CuPd (space group Pmmn, No. 59) by MS1 => mean atomic volume 13.1 Å3/atom [experiment: CuPd (Pm-3m): volume = 13.34 Å³/atom (diffraction)]
TaLu6O12 (space group R-3, No. 148) by PBEsol => enthalpy of formation -3.44 eV per atom
C2H9N4O4As (space group Cc, No. 9), at 1.5 GPa by PET-MAD-S 1.6+D3(BJ) (machine-learned potential) => lowest optical-branch frequency at the BZ center (negative for an imaginary mode) 43.23 cm^-1
RbYIn2Br6 (space group R3), -1.6% biaxial strain in the (10-10) plane by HSE06 => calculated minimum vertical band gap 4.261 eV
MnIr5Hf2 (space group Amm2, No. 38) by r2SCAN => crystallographic density Dx 18.40 g cm⁻³, average distance from each atom to its closest neighbor 2.714 Å, a-axis lattice constant 4.517 Å, b lattice parameter 5.711 Å, unit-cell edge length c 9.606 Å, average Hf-site bond length (12 nearest neighbors) 2.816 Å
SnAu3Pt4 (space group I4/mmm, No. 139) by r2SCAN => crystallographic density Dx 18.58 g cm⁻³, average distance from each atom to its closest neighbor 2.807 Å, a-axis lattice constant 4.206 Å, unit-cell edge length c 15.05 Å, average Au-site bond length (12 nearest neighbors) 2.878 Å
AlGa3Pt4Sr2 (space group P-4m2, No. 115), +1% [001] uniaxial strain by PET-MAD-S 1.6 (machine-learned potential) => mean atomic volume 19.9 Å3/atom
Al5InP2As4 (space group P3m1, No. 156), (0001) biaxial strain, ε = -0.5% by r2SCAN+D3(BJ) => directionally averaged hole effective mass (harmonic mean) 0.310 m_0, median of the energy distribution of optical transitions 4.881 eV
CoMnCsCl6 (space group P312, No. 149) by HSE06 => net magnetic moment μ 0.56 μ_B/atom
Sn3CuNi3 (space group Cm, No. 8) by r2SCAN => mean atomic volume 16.3 Å3/atom
PtCu (space group Pm-3m) by r2SCAN => mean atomic volume 13.4 Å3/atom
δ-GaSe, +2.4% strain along [1-100], no Poisson relaxation by rev-vdW-DF2 => strain energy 3.593 meV per atom, uniaxial stress (tension positive) 2.035 GPa
TaAs2 (space group C2/m, No. 12), -3% [010] uniaxial strain by r2SCAN => mean atomic volume 17.8 Å3/atom
AlB2-type CrB2 (space group P6/mmm), -1% uniaxial strain along [0001] by PBEsol => a-axis lattice constant 2.993 Å, unit-cell edge length c 2.856 Å, crystallographic density Dx 5.517 g cm⁻³, average distance from each atom to its closest neighbor 1.899 Å, shortest center-to-vertex distance in the B coordination polyhedron 1.728 Å, maximum first-shell B–neighbour separation r_max 1.728 Å [experiment: unstrained CrB2 (P6/mmm): a = 2.974, c = 3.071 Å (ceramic, 298 K, X-ray powder diffraction), density = 5.22 g/cm³ (pycnometry)]
SrSbAsO6 (space group P-31m, No. 162) by LDA (remark: doubtful) => directionally averaged hole effective mass (harmonic mean) 3.972 m_0
AlHf7N2 (space group Fm-3m, No. 225) by PBEsol => K0 162 GPa